DFT results

## Ba2TiSnO6 (Pmm2)
DFT (PBEsol) results
volume per atom: 13.4 Å³ per atom

## Nb2Si3C5 (R3m), at 6 GPa
DFT (r2SCAN) results
volume per atom: 11.5 Å³ per atom

## PbFCl-type SrFBr
DFT (PBEsol) results
volume per atom: 21.3 Å³ per atom

## orthorhombic perovskite BaTiO3
PET-OMat-S (machine-learned potential) results
volume per atom: 13.6 Å³ per atom
experimental value: volume = 12.87 Å³/atom (diffraction)

## TiS2 (I-42d)
GFN1-xTB (tight binding) results
remark: doubtful: it relaxed to a cell whose proportions differ from the given one's by over 8%
volume per atom: 22.0 Å³ per atom
experimental value: TiS2 (C2/m): volume = 39.12 Å³/atom (diffraction)

## LaCN (C2/m)
MACE-MPA-0 (machine-learned potential) results
volume per atom: 16.8 Å³ per atom

## AgCuBr2 (R3m), +1.5% uniaxial strain along [0001]
GFN1-xTB (tight binding) results
volume per atom: 27.8 Å³ per atom

## zinc-blende GaN (F-43m), at 8 GPa
DFT (r2SCAN) results
volume per atom: 11.3 Å³ per atom
experimental value: GaN (P63mc) at ambient pressure: volume = 11.52 Å³/atom (diffraction)

## NbMo2Se4 (C2/m), +3% uniaxial strain along [001]
SevenNet-l3i5 (machine-learned potential) results
volume per atom: 20.3 Å³ per atom

## Sc2O3 (P42/mcm)
DFT-LDA results
volume per atom: 12.5 Å³ per atom
experimental value: Sc2O3 (Ia-3): volume = 11.96 Å³/atom (diffraction)

## ZrPtGe (F-43m), at 4 GPa
DFT (PBE) results
volume per atom: 19.5 Å³ per atom
experimental value: ZrPtGe (Pnma) at ambient pressure: volume = 16.91 Å³/atom (295 K, diffraction)

## Hf2TiNb2N5 (Immm), +0.75% biaxial strain in the (010) plane
DFT (PBEsol) results
volume per atom: 10.7 Å³ per atom

## Sr2HfZrO6 (I4/m)
DFT (PBE) results
volume per atom: 14.1 Å³ per atom

## InGaS2 (P4/mmm)
DFT (PBEsol) results
volume per atom: 20.2 Å³ per atom

## Ba3ZrTi2O9 (P4/mmm), -1.2% biaxial strain in the (001) plane
PET-OMAD-S (machine-learned potential) results
volume per atom: 13.1 Å³ per atom

## η-AuSn4 (Ccce)
PBE+D3(BJ) results
volume per atom: 25.2 Å³ per atom
experimental value: AuSn4 (Aea2): volume = 24.84 Å³/atom (diffraction)

## NaLiTe (P4/nmm)
DFT-LDA results
volume per atom: 23.3 Å³ per atom
experimental value: NaLiTe (Pnma): volume = 25.07 Å³/atom (diffraction)

## In2AsSb (P3m1)
PET-OMAD-S (machine-learned potential) results
volume per atom: 31.4 Å³ per atom

## CsO (Immm), at 4 GPa
DFT (PBE) results
volume per atom: 24.1 Å³ per atom
experimental value: CsO (Immm) at ambient pressure: volume = 26.11 Å³/atom (diffraction)

## Pb2AsVO6 (Pmm2)
DFT (PBE) results
volume per atom: 15.0 Å³ per atom

## Mo6SbS8 (R-3), +1.5% biaxial strain in the (0001) plane
GFN1-xTB (tight binding) results
volume per atom: 18.9 Å³ per atom

## RbKMg2F6 (P4/mmm), -2.4% biaxial strain in the (001) plane
PET-OMat-S (machine-learned potential) results
volume per atom: 13.3 Å³ per atom

## K2Au2I3Br3 (Fmm2)
DFT (PBE) results
volume per atom: 40.2 Å³ per atom

## Ga (Cmce)
DFT (PBE) results
volume per atom: 20.3 Å³ per atom
experimental value: volume = 19.59 Å³/atom (diffraction)

## PbSrTi2O6 (P4mm), +1.5% uniaxial strain along [110]
PET-OMAD-S+D3(BJ) (machine-learned potential) results
volume per atom: 11.8 Å³ per atom

## AlCu2InO4 (P-3m1), -2.4% biaxial strain in the (0001) plane
PBE+D3(BJ) results
volume per atom: 11.6 Å³ per atom

## rhombohedral BiFeO3
DFT (PBEsol) results
volume per atom: 12.1 Å³ per atom
experimental value: volume = 12.40 Å³/atom (10 K, diffraction)

## WMoN2 (P-6m2), P-6m2 order with 6% unlike pairs
DFT (PBEsol) results
volume per atom: 9.9 Å³ per atom

## Al3Nb3N8 (Pm)
DFT (PBEsol) results
volume per atom: 13.2 Å³ per atom

## NaNbN2 (R-3m), -1% uniaxial strain along [1-100]
MACE-MPA-0 (machine-learned potential) results
volume per atom: 12.3 Å³ per atom

## marcasite RuP2
DFT (PBE) results
volume per atom: 14.8 Å³ per atom
experimental value: volume = 14.42 Å³/atom (diffraction)

## YAlSe3 (R-3c)
PET-OMat-S+D3(BJ) (machine-learned potential) results
volume per atom: 22.3 Å³ per atom